First-principles data

1. ZnIn2GeN4 (100) (space group I-42m), 9.5 Å film: HISS ionization potential (IP) 6.63 eV
2. Ir2Sn (space group Pnma): PBEsol ΔH_f 0.03 eV atom⁻¹
3. MnNi5 (100) (space group Cmmm), 3.5 Å film: PBEsol E_surf 2.61 J m-2
4. bismuth niobate (space group P-1), Mo dopant on a Bi site (Mo_{Bi}) (6-fold site), 1 in 4: r2SCAN+D3(BJ)-ATM cell spin magnetic moment 3 μ_B, largest single-site spin moment (m_max) 1.859 μ_B
5. CdZnS2 (space group Cm): r2SCAN theoretical widest band gap in the vicinity of the Fermi level 1.934 eV, theoretical occupied-unoccupied gap 1.934 eV
6. Sc4IrCoNi2 (11-20) (space group R-3m), 8.9 Å film: r2SCAN N(E) within ~0.2 eV of E_F 0.617 states/eV per atom
7. scandium iodide (space group R-3), freestanding sheet, 3 layers: vdW-DF2 ionization potential (IP) 6.51 eV
8. In2GaSb3 (space group Cm), neutral Sb interstitial, 30-atom cell: r2SCAN theoretical occupied-unoccupied gap 0.000 eV
9. Ag2GeTe3 (space group Cc), Nb dopant on a Ge site (Nb_{Ge}), 1 in 6: HSE06 theoretical widest band gap in the vicinity of the Fermi level 0.275 eV, theoretical occupied-unoccupied gap 0.275 eV, cell spin magnetic moment 1 μ_B, largest single-site spin moment (m_max) 0.676 μ_B; vs lab value: undoped Ag2GeTe3 (phase not stated): band gap 0.25 eV (existence of the compound disputed)
10. chromium monosilicide (110) (space group P4/nmm), 10.6 Å film: PBEsol E_surf 2.07 J m-2
11. ScZnIn2 (space group Cmcm): LDA N(E) within ~0.2 eV of E_F 0.387 states/eV per atom
12. AgZn2AlSe4 (space group I-42m), As substituting for Se, 1 in 16: r2SCAN theoretical widest band gap in the vicinity of the Fermi level 1.384 eV, theoretical occupied-unoccupied gap 0.000 eV
13. ScAg3Zn2 (space group P6_3/mmc): PBEsol mean atomic volume 16.8 A^3/atom
14. GaAl3PAs3 (space group P3m1), neutral missing Ga atom (v_{Ga}), 32-atom cell: LDA largest single-site spin moment (m_max) 0.152 μ_B
15. niobium trisulfide-I (space group P-1), Ge dopant on a S site (Ge_{S}) (site 4 of 6), 1 in 24: LDA (remark: doubtful: it includes the strain energy of another functional's geometry) substitution energy 2.21 eV
16. GaAl2AsSb2 (010) (space group Cm), 4.2 Å film: N12 ionization potential (IP) 4.87 eV
17. RbK3Ga4H4 (space group Pm): SevenNet-l3i5+D3(BJ) (machine-learned potential) ΔH_f -0.25 eV atom⁻¹
18. SrZnAsF, (100)-oriented slab, about 8 Å thick, with Sb for the outermost As: HSEsol theoretical minimum direct band gap 1.219 eV
19. germanium telluride (space group R-3m): r2SCAN+rVV10 mean atomic volume 28.4 A^3/atom; vs lab value: GeTe (Fm-3m): volume 26.81 Å³/atom (diffraction)
20. Ti4Co7Ge6 (space group Im-3m), In dopant on a Ge site (In_{Ge}), 1 in 12: PBEsol substitution energy 1.59 eV
21. MgSn2Sb2 (100) (space group Cmc2_1), 9.5 Å film: LDA workfunction 4.11 eV
22. ytterbium dialuminide (space group Fd-3m): r2SCAN+D3(BJ)-ATM (remark: doubtful: the average over energy may be far from the value at the Fermi level itself, and can even change the other way) N(E) within ~0.4 eV of E_F 3.206 states/eV per atom
23. ScRhCuAl (space group F-43m): SG4 (remark: doubtful: it includes the strain energy of another functional's geometry) ΔH_f -0.65 eV atom⁻¹
24. Bi3Se4 (space group R-3m), freestanding sheet, 1 layer: r2SCAN+D3(BJ) cleavage energy E_cl 0.30 J m-2
25. Y4RuNi3 (space group P4/mmm): r2SCAN-L N(E) within ~0.2 eV of E_F 0.550 states/eV per atom
26. In3GaSe3S (space group Pmc2_1), freestanding sheet, 1 layer: rVV10 ionization potential (IP) 6.12 eV
27. La3Ag3In (010) (space group P-1), 11.2 Å film: HSE06 (remark: doubtful: it includes the strain energy of another functional's geometry) E_surf 0.70 J m-2
28. Ag2Cu3F8 (space group C2/m), (110) surface, 15.3 Å film: r2SCAN+rVV10 (remark: doubtful: the cells may differ in a second way, such as a distortion that only some of them made, so their differences needn't come from the stated change) ionization potential (IP) 6.54 eV
29. Sr2Mn2SnO8 (110) (space group C2/m), 10.4 Å film: r2SCAN total magnetic moment per atom 0.46 Bohr magnetons per atom
30. Hf4GeSi (100) (space group I422), 9.8 Å film: PBEsol N(E) within ~0.2 eV of E_F 0.708 states/eV per atom
31. ScBiSe3 (space group P2_1/m): BEEF-vdW (remark: doubtful: it includes the strain energy of another functional's geometry) ΔH_f -1.02 eV atom⁻¹
32. HfTa4C3N (space group Cm): PET-OMAD-S (machine-learned potential) incompressibility 250 GPa